Q: What does PET-OMat-S (machine-learned potential) give for monoclinic Pt3CoGe2Si2 [Pm] (remark: without LO-TO splitting)?
A: The highest Γ-point phonon frequency is 350 cm⁻¹.

Q: What does PBEsol give for hexagonal ordered Ge0.5Si0.5C [P6_3mc] (keeping the TiSiC2 lattice)?
A: The hole eff. mass (directional harmonic avg.) is 0.752 m_e.

Q: What does LDA give for orthorhombic Fe4Ni [Fmmm] (biaxially strained by -1% in the (001) plane)?
A: The total magnetic moment per atom is 1.67 μB per atom.
When unstrained Fe0.8Ni0.2 (alloy) is measured, the saturation moment per atom is 2.22 μB.

Task: estimate the HSE06 result for trigonal lanthanum lutetium oxide (LaLuO3) [P3m1].
Answer: calculated Eg 5.76 eV
Measurements on LaLuO3 (Pnma) find an optical gap of 5.6 eV (at an unstated temperature, on a single crystal).

Q: What does PBEsol give for tetragonal SrCaTi2O6 [I-42m]?
A: The length of lattice vector a is 5.407 Å, the lattice parameter c is 7.809 Å, the D_calc is 4.646 g/cc, the average nearest-neighbor distance is 2.057 Å, the minimum first-shell distance around O is 1.949 Å and the largest O–ligand distance in the first coordination shell is 1.952 Å.

Task: estimate the rSCAN result for monoclinic Li4NiPdAs4 [C2/m] (biaxially strained by +1% in the (001) plane).
Answer: electronic DOS in a window of about ±0.2 eV centered on the Fermi energy 0.176 states/eV per atom

Task: estimate the mBJ result for 18R-zinc sulfide [R3m].
Answer: calculated minimum direct band gap 3.824 eV
Experiment gives ZnS (sphalerite, F-43m) a band gap of 3.8 eV (p-type).

Q: What does PBE give for an atomically thin sheet of HfSSe (+0.8% uniaxial strain along the shortest lattice vector)?
A: The calculated Eg is 0.74 eV.